First-principles data

AlBN2 [P3m1], (11-20) surface, 5.7 Å film
functional: r²SCAN
ionization energy: 5.3 eV

Cu3Ti-type Cu₃Sn
functional: GGA-PBEsol
volume: 14 Å³/atom
lab value: volume 14.05 Å³/atom (diffraction)

ordered NiGe₀.₅Si₀.₅ [#4]
functional: PET-OMat-S (machine-learned potential)
volume: 12 Å³/atom

Cd6ZnS7 [R3], neutral S vacancy (site 3 of 3), 28-atom cell, from the pure elements
functional: GGA-PBEsol
defect formation energy: 2.7 eV